First-principles data

Formula & Space group & Functional & Remark & Formation energy from the elements [eV/atom] & lab value \\
\hline
manganese nickel selenide (MnNi3Se4) & #215 & optB86b-vdW & doubtful: it includes the strain energy of another functional's geometry & -0.3 & - \\
InAlO3 & Cmc21 & RPA@r²SCAN & - & -2.5 & - \\
Mo10B4AsP & I422 & SOGGA11 & - & -0.3 & - \\
RbLiH2Br2Cl2 & C2 & DFT-HSE06 & - & -1.2 & - \\
Pt2Al intermetallic & #62 & DFT-PBEsol & - & -0.9 & Pt2Al (Pmma): formation enthalpy -264 kJ/mol (quoted from the de Boer 1988 and Pretorius 1991 compilations) \\
Fe2CuCo2Pt4 intermetallic & #12 & DFT-r2SCAN & - & -0.2 & - \\
cesium silver bromide (CsAgBr3) & #139 & r²SCAN+D3(BJ) & doubtful: it includes the strain energy of another functional's geometry & -1.3 & - \\
CsK2NaAu2As2 & #6 & DFT-HSE06 & - & -0.5 & - \\
ZrPt2S2Se4 & #8 & PET-MAD-S 1.6+D3(BJ) (machine-learned potential) & - & -0.9 & - \\
Hf3CSb & #63 & rev-vdW-DF2 & doubtful: it includes the strain energy of another functional's geometry & -0.7 & - \\
HfSnPtSe6 & R3 & optB88-vdW & doubtful: it includes the strain energy of another functional's geometry & -0.6 & - \\
Pb3MgZnSn3S8 & #8 & PET-MAD-S 1.6 (machine-learned potential) & - & -0.7 & - \\
TaNb2WMo4 intermetallic & #10 & DFT-PBEsol & - & -0.1 & - \\
Ga2Al2SbP3 & Pm & DFT-PBEsol & - & -0.3 & - \\
strontium nickel copper phosphide (Sr2NiCuP2) & #187 & AM05 & doubtful: it includes the strain energy of another functional's geometry & -0.9 & - \\
ScRhPtIn intermetallic & #119 & MACE-MPA-0 (machine-learned potential) & - & -0.9 & - \\
Pt5Cu & Cmmm & BEEF-vdW & - & -0.1 & - \\
zinc cadmium mercury oxide (Zn3CdHg2O6) & #8 & MACE-MPA-0 (machine-learned potential) & - & -1.0 & - \\
AgZn2Ga intermetallic & #123 & MACE-MPA-0 (machine-learned potential) & - & 0.0 & - \\
titanium niobium antimonide (Ti2NbSb) & #123 & MACE-MPA-0 (machine-learned potential) & - & -0.3 & - \\
Ga2AlAs3 & C2 & DFT-PBEsol & - & -0.3 & - \\
Sr3Zn6Ga3Pb2Ge & #42 & PET-OMAD-S (machine-learned potential) & - & -0.3 & - \\
Cs2PuO2Br4 & C2/m & DFT-PBEsol & - & -2.0 & - \\
CSi3 & #59 & DFT-HSE06 & doubtful: it includes the strain energy of another functional's geometry & 0.2 & - \\
barium lanthanum palladium phosphide (BaLaPd2P2) & #164 & TM & doubtful: it includes the strain energy of another functional's geometry & -1.1 & - \\
V4Ni3 & P6/mmm & mBEEF & doubtful: it includes the strain energy of another functional's geometry & -0.2 & - \\
Ni3GeSe4 & #121 & MACE-MPA-0 (machine-learned potential) & - & -0.2 & - \\
ZnGaNO & #26 & SevenNet-0 (machine-learned potential) & - & -1.0 & - \\
barium magnesium arsenide (Ba3Mg2As4) & #12 & PET-OMat-S (machine-learned potential) & - & -1.0 & - \\
palladium niobium telluride (PdNb2Te6) & #12 & DFT-HSE06 & doubtful: it includes the strain energy of another functional's geometry & -0.5 & - \\
V2Ni8AlGa & P-1 & DFT-HSE06 & - & -0.2 & - \\
Sn2HgBi2 intermetallic & #2 & DFT-r2SCAN & doubtful: it includes the strain energy of another functional's geometry & 0.1 & - \\